DFT results

Task: estimate the r2SCAN+SOC result for CoNiSi2 in Pmc21.
Answer: density of states within about 0.2 eV of the Fermi energy 0.298 states/eV per atom

Q: What does DFT (r2SCAN) give for orthorhombic ZnMgO2 in Pmmn?
A: The cell volume per atom is 9.5 Å^3/atom.

Q: What does DFT (r2SCAN) give for orthorhombic Na2PbI4 in Cmmm (ε_biax = -1.2% in the (001) plane)?
A: The cell volume per atom is 38.5 Å^3/atom.

Q: What does HISS give for cubic Ba2ScZrO6 in Fm-3m?
A: The calculated bandgap energy is 0.00 eV.

Task: estimate the WC result for AgMgSn in I4mm (remark: doubtful).
Answer: density of states within about 0.2 eV of the Fermi energy 0.366 states/eV per atom and Fermi-surface average of v_F 10.36 10⁵ m/s

Task: estimate the hybrid DFT (HSE06) result for CdZn3Te4 in R3m.
Answer: calculated minimum direct band gap 1.816 eV

Task: estimate the HSE06+D3(BJ) result for 1T-NbSe2 (strained +3.6% in shear between [11-20] and [0001]) (remark: without LO-TO splitting).
Answer: highest optical phonon frequency at Γ 335 1/cm

Q: What does DFT (r2SCAN) give for rhombohedral RaCaSe2 in R-3m?
A: The calculated bandgap energy is 2.36 eV.

Task: estimate the BEEF-vdW result for hexagonal TaB2 (ε_biax = +1.2% in the (10-10) plane).
Answer: cell volume per atom 9.4 Å^3/atom
As measured, unstrained TaB2 (P6/mmm) has a volume of 8.81 Å³/atom (diffraction).

Task: estimate the DFT (LDA) result for orthorhombic Ta2NbCN2 in Imm2 (remark: doubtful: it includes the strain energy of another functional's geometry).
Answer: formation energy per atom -1.13 eV atom⁻¹

Q: What does DFT (PBEsol) give for SnPSe in Immm?
A: The formation energy per atom is 0.03 eV atom⁻¹.

Task: estimate the r2SCAN+D3(BJ)-ATM result for orthorhombic CdMgS2 in Pmn2_1 (remark: without LO-TO splitting).
Answer: highest optical phonon frequency at Γ 358 1/cm

Q: What does SevenNet-l3i5+D3(BJ) (machine-learned potential) give for LaYCu2O4 in P-3m1?
A: The lowest ω_opt(Γ) (< 0 if imaginary) is 30.49 1/cm.

Q: What does hybrid DFT (HSE06) give for tetragonal HfSiO4 in I4_1/amd (ε_biax = -2% in the (110) plane)?
A: The calculated minimum direct band gap is 7.586 eV, the strain energy is 9.857 meV atom⁻¹ and the average in-plane stress (tensile positive) is -7.401 GPa.

Task: estimate the WC result for orthorhombic HfSn3O8 in Pmmm.
Answer: calculated bandgap energy 1.35 eV

Task: estimate the r2SCAN+D3(BJ)-ATM result for trigonal LaZrTaO6 in P-31c.
Answer: electron effective mass 1.86 m_e

Q: What does hybrid DFT (HSE06) give for Be2SeTe in I-42d?
A: The calculated minimum direct band gap is 2.955 eV.

Q: What does hybrid DFT (HSE06) give for hexagonal Ba2CuAu in P6_3/mmc (under uniaxial strain of +1.5% in the [1-100] direction, other dimensions fixed)?
A: The calculated bandgap energy is 0.00 eV.

Q: What does DFT (PBEsol) give for Sc3Al3P2O6 in C2/m?
A: The aggregate shear-wave velocity V_S is 4.020 km/s and the Debye temperature Θ_D from the average sound velocity is 575.2 K.

Q: What does DFT (r2SCAN) give for Sr6Cu2AuBi3 in Immm (on the lattice of Ca6Cu2AuBi3) (remark: doubtful: the gap is so narrow that the bands may be crossed or inverted)?
A: The calculated bandgap energy is 0.14 eV.

Task: estimate the r2SCAN+D3(BJ) result for rhombohedral Na5CuSb2 in R-3m.
Answer: reciprocal of the direction-averaged inverse hole effective mass 0.491 m_e

Q: What does DFT (PBEsol) give for BaSrGa4O8 in P-31m?
A: The second-order elastic constant C44 is 41.76 GPa, the highest Γ-point phonon frequency of the simulation cell is 838.7 1/cm, the Hill-averaged Poisson ratio is 0.330, the aggregate compressional wave velocity V_P is 5.363 km/s, the aggregate shear-wave velocity V_S is 2.700 km/s and the Debye temperature Θ_D from the average sound velocity is 370.0 K.

Q: What does DFT (LDA) give for tetragonal Ti2WNi in P4/mmm?
A: The lowest ω_opt(Γ) (< 0 if imaginary) is 149.8 1/cm.

Task: estimate the GW (G0W0 from PBE) result for TiSi2C3 in P3m1.
Answer: calculated bandgap energy 1.75 eV

Task: estimate the hybrid DFT (HSE06) result for tetragonal MnFe2Co3 in P4/mmm (ε_biax = +2.4% in the (110) plane).
Answer: calculated bandgap energy 0.00 eV

Task: estimate the SOGGA11 result for hexagonal SrIn5 in P6/mmm.
Answer: density of states within about 0.2 eV of the Fermi energy 0.511 states/eV per atom

Task: estimate the DFT (PBEsol) result for orthorhombic YNiAg in Cmcm (same cell size and shape as YPtAg).
Answer: EPC constant λ 0.284 and average distance an electron travels between collisions at room temperature 7.931 nm

Task: estimate the DFT (PBEsol) result for rhombohedral Sc5AlSb6 in R3.
Answer: cell volume per atom 30.0 Å^3/atom

Task: estimate the PBEsol+D3 result for triclinic BaAl2SiSe6 in P1.
Answer: reciprocal of the direction-averaged inverse hole effective mass 1.037 m_e

Task: estimate the PET-OMAD-S (machine-learned potential) result for Hf2GaC in R3m.
Answer: lowest ω_opt(Γ) (< 0 if imaginary) 93.99 1/cm

Q: What does DFT (PBEsol) give for tetragonal YScS2 in P4/mmm?
A: The aggregate compressional wave velocity V_P is 6.326 km/s, the aggregate shear-wave velocity V_S is 3.449 km/s and the Debye temperature Θ_D from the average sound velocity is 430.4 K.

Task: estimate the MS-PBEl result for tetragonal Ta2NbGe2 in P4/mbm.
Answer: formation energy per atom -0.38 eV atom⁻¹